First-principles data

B2 TiCo, double counting: fixed, kelvin: 600 / r²SCAN+DMFT at 600 K with a fixed double counting, paramagnetic / paramagnet's gap by DMFT: 0.0 eV [observed: TiCo (Pm-3m): band gap = 0 eV (a metal, no gap)]
rock-salt NbC (Fm-3m) / r²SCAN+rVV10 / density: 7.78 g/cm³ / cohesive energy: 7.91 eV/atom / states at Fermi level: 0.348 per eV per atom [observed: density = 7.82 g/cm³ (face-centred cubic), cohesive energy = 8.16 eV per atom (NaCl type)]
CdGeSbP (Cc) / r²SCAN+rVV10 / density: 5.34 g/cm³ / energy above competing phases: 52 meV/atom / cohesive energy: 2.98 eV/atom
Ca7Mg24InO32 (Fmmm) / r²SCAN0 / density: 3.74 g/cm³ / energy above competing phases: 141 meV/atom
titanite-type CaAlSiO4F, (100) surface / r2SCAN / surface energy: 0.98 J/m²
zincblende Ge0.5Si0.5 / HSE06 / computed least direct gap: 2.50 eV / density: 3.91 g/cm³ / energy above competing phases: 18 meV/atom
wurtsalt ZnZrN2, (11-20) surface / HSE06, as a correction to r²SCAN+rVV10 (remark: a learned potential puts a cut that couldn't be used 0.16 J/m² lower) / ionisation energy by HSE06: 4.65 eV / electron affinity by HSE06 at the most stable face: 1.37 eV
BaZn(BO3)F (P-6) / HSE06 / computed least direct gap: 6.09 eV / computed band gap with spin-orbit coupling: 5.43 eV / density: 4.86 g/cm³ / energy above competing phases: 16 meV/atom [observed: optical gap = 5.56 eV (UV cut-off)]
ordered V3Ge0.5Si0.5 (Pm-3), (111) surface / r2SCAN / work function: 4.05 eV
Ba3Rh(CN)3 (P6_3/m) / r2SCAN / bulk modulus: 52 GPa
CuAsSe (Pnma), compare: mixture / PBEsol / band gap in PBEsol: 0.00 eV
alphaII-vanadyl phosphate / r2SCAN / bulk modulus: 45 GPa
BeCdGe2P4 (I-4) / r2SCAN / shear modulus: 51 GPa / Young's modulus: 127 GPa
Ag2SiSe3 (Cmc2_1), Mn-for-Si substitution / r²SCAN+rVV10, against HSE06's band edges / defect's acceptor level, above the valence-band top: 0.52 eV / defect's deepest level, from the nearer band edge: 0.52 eV
CuPdS2 (C2/m) / r2SCAN / density: 5.52 g/cm³ / energy above competing phases: 128 meV/atom / cohesive energy: 3.73 eV/atom
monoclinic strontium metaniobate, interstitial Co / the study of a defect in HSE06 (with r²SCAN's lattice and size correction) / defect's deepest level by HSE06, from the nearer band edge: 1.38 eV
La2ZnO4 (Pnma) / HSE06 / computed least direct gap: 4.40 eV / computed band gap with spin-orbit coupling: 4.35 eV
YZr2Ga (Cmcm) / r2SCAN / shear modulus: 32 GPa / Young's modulus: 85 GPa
chalcopyrite silver gallium telluride / r2SCAN / net moment: 0.00 μB per atom
Fe7(BP4O16)(PO4)4 (P1), (102) surface / r²SCAN+U (remark: may be polar) / surface energy: 0.68 J/m²
NaIn3As2Se2 (P-4m2) / r²SCAN+rVV10 / net moment: 0.00 μB per atom
GdGaO3 (Pnma) / HSE06 (on a learned potential's structures, which DFT didn't relax again where its forces were small, with any size correction from that potential's own relaxations, and in HSE06's lattice) / migration barrier for interstitial Cu along the easiest path, by HSE06: 0.683 eV
Pb15Zr16RuO48 (P1) / HSE06 / computed band gap: 2.42 eV
RbAg3Te2 (C2/m), (001) surface / r2SCAN / ionization potential: 2.65 eV